{"compound": "tetragonal FeAsP", "space_group": "P41212, No. 92", "method": "PBE", "net spin moment [μ_B/atom]": 0.46}
{"compound": "YScTa2O8", "space_group": "P2", "system": "+0.75% uniaxial strain along [100]", "method": "LDA", "remark": "doubtful", "hole effective mass mh* harmonically averaged over directions [m₀]": 1.911}
{"compound": "orthorhombic SiWO5", "space_group": "Amm2, No. 38", "method": "MACE-MPA-0 (machine-learned potential)", "volume per atom [Å³/atom]": 12.0}
{"compound": "monoclinic GaB3N3As", "space_group": "Cm, No. 8", "method": "LDA", "calculated smallest direct gap [eV]": 0.335}
{"compound": "hexagonal HfNb3N4", "space_group": "P-6m2, No. 187", "method": "PBEsol", "volume per atom [Å³/atom]": 10.6}
{"compound": "ZrTe2", "system": "free-standing 2D crystal", "method": "PBE+SOC", "average DOS within approximately ±0.2 eV of the Fermi level [states/eV per atom]": 0.343}
{"compound": "hexagonal Li6PBi", "space_group": "P-6m2, No. 187", "system": "-0.75% (0001) biaxial strain", "method": "PBE0", "calculated smallest direct gap [eV]": 2.307}
{"compound": "monoclinic SnWO5", "space_group": "Cc, No. 9", "system": "uniaxial strain ∥ [010]: -3%", "method": "PBEsol", "volume per atom [Å³/atom]": 11.8}
{"compound": "monoclinic ordered Ge0.125Si0.875", "space_group": "Pm, No. 6", "method": "PBEsol", "minimum optical phonon frequency ω_min at the Γ point (imaginary modes negative) [1/cm]": 75.94}
{"compound": "BaGeO3", "space_group": "R32", "system": "on the lattice of PbGeO3", "method": "HSE06@PBE", "calculated VBM–CBM gap [eV]": 2.71}
{"compound": "rhombohedral ordered AlP0.4As0.6", "space_group": "R3m, No. 160", "method": "r2SCAN+rVV10", "electron effective mass m* [m₀]": 0.32}
{"compound": "AlSb", "space_group": "F-43m", "method": "r2SCAN+D3(BJ)-ATM+SOC", "volume per atom [Å³/atom]": 29.1, "experiment": "volume 28.86 Å³/atom (diffraction)"}
{"compound": "monoclinic PtNiGeSi", "space_group": "Pm, No. 6", "system": "+2% (100) biaxial strain", "method": "PET-OMat-S (machine-learned potential)", "strain energy Es [meV atom⁻¹]": 5.562, "mean in-plane stress σ∥ (positive = tensile) [GPa]": 2.959}
{"compound": "cubic TiMoMn2", "space_group": "Fm-3m, No. 225", "method": "PBE", "calculated VBM–CBM gap [eV]": 0.00}
{"compound": "YInSe2Cl2", "system": "free-standing 2D crystal, same cell size and shape as YInTe2Cl2", "method": "PBEsol", "electron effective mass m* [m₀]": 0.51}
{"compound": "L10 FePt", "system": "-0.5% (001) biaxial strain", "method": "LDA", "unit cell dimension a [Å]": 2.647, "unit-cell edge length c [Å]": 3.709, "theoretical density [g/cc]": 16.04, "average nearest-neighbor distance [Å]": 2.635, "smallest first-neighbour distance of iron [Å]": 2.635, "d_max from Fe to its first coordination shell [Å]": 2.647, "experiment": "unstrained FePt (tetragonal, P4/mmm): a = 2.72, c = 3.72 Å (primitive tetragonal cell, X-ray powder diffraction); unstrained FePt (tetraferroplatinum, P4/mmm): density 15.07 g/cm³"}
{"compound": "HgZnTe2", "space_group": "P3m1", "method": "Stillinger-Weber (force field)", "volume per atom [Å³/atom]": 30.9}
{"compound": "orthorhombic ordered TiGa0.5Al0.5", "space_group": "Cmmm, No. 65", "method": "PBEsol", "minimum optical phonon frequency ω_min at the Γ point (imaginary modes negative) [1/cm]": 128.2}
{"compound": "cubic RuAl", "space_group": "P213, No. 198", "method": "MS2", "average DOS within approximately ±0.2 eV of the Fermi level [states/eV per atom]": 0.731}
{"compound": "tetragonal CuSnO2", "space_group": "P4mm, No. 99", "system": "uniaxial strain ∥ [100]: -3%", "method": "PBE+D3(BJ)", "volume per atom [Å³/atom]": 15.0}
{"compound": "hexagonal RuAl3", "space_group": "P-6m2, No. 187", "method": "PET-OMat-S (machine-learned potential)", "formation energy from the elements [eV atom⁻¹]": -0.20}
{"compound": "ZnInGaTe4", "space_group": "C2", "system": "+3% biaxial strain in the (001) plane, other dimensions held", "method": "LAK", "hole effective mass mh* harmonically averaged over directions [m₀]": 0.277}
{"compound": "SnGe", "space_group": "F-43m", "method": "PET-OMat-S (machine-learned potential)", "Hill-averaged shear modulus GH [GPa]": 27.00, "polycrystalline Young's modulus (Hill) [GPa]": 67.06, "energy difference ΔE with respect to the C2/m phase [meV atom⁻¹]": -103.6}
{"compound": "HfWCN", "space_group": "P3m1", "method": "LDA", "average DOS within approximately ±0.2 eV of the Fermi level [states/eV per atom]": 0.358, "⟨vF⟩ [10⁵ m/s]": 3.694}
{"compound": "hexagonal CoFe", "space_group": "P-6m2, No. 187", "system": "uniaxial strain ∥ [0001]: +2%", "method": "LDA", "remark": "doubtful", "average DOS within approximately ±0.2 eV of the Fermi level [states/eV per atom]": 1.890, "⟨vF⟩ [10⁵ m/s]": 2.447, "strain energy Es [meV atom⁻¹]": 6.991, "σ_uniaxial (tensile > 0) [GPa]": 10.17}
{"compound": "monoclinic ordered MoS1.5Se0.5", "space_group": "P21/m, No. 11", "system": "+1.2% (001) biaxial strain", "method": "GFN1-xTB (tight binding)", "remark": "doubtful: it relaxed to a cell whose proportions differ from the given one's by over 8%", "strain energy Es [meV atom⁻¹]": 2.899, "mean in-plane stress σ∥ (positive = tensile) [GPa]": 2.051}
{"compound": "W2S3Se", "system": "sheet, +4% uniaxial strain along a shortest lattice vector, other dimensions held", "method": "HSE06", "remark": "doubtful", "ionization potential (IP) [eV]": 5.69}
{"compound": "orthorhombic Mo3SnS8", "space_group": "Imm2, No. 44", "method": "optB86b-vdW", "average DOS within approximately ±0.4 eV of the Fermi level [states/eV per atom]": 0.223}
{"compound": "monoclinic GaAl2B3N6", "space_group": "Cm, No. 8", "method": "vdW-DF-C09", "calculated VBM–CBM gap [eV]": 1.43}
{"compound": "Ni2In-type Cu2In", "method": "PBE", "average DOS within approximately ±0.2 eV of the Fermi level [states/eV per atom]": 0.215}
{"compound": "tetragonal scheelite KO4I", "method": "PBE", "calculated VBM–CBM gap [eV]": 2.34}
{"compound": "monoclinic SiC", "space_group": "Cm, No. 8", "method": "PBEsol", "average DOS within approximately ±0.2 eV of the Fermi level [states/eV per atom]": 0.162}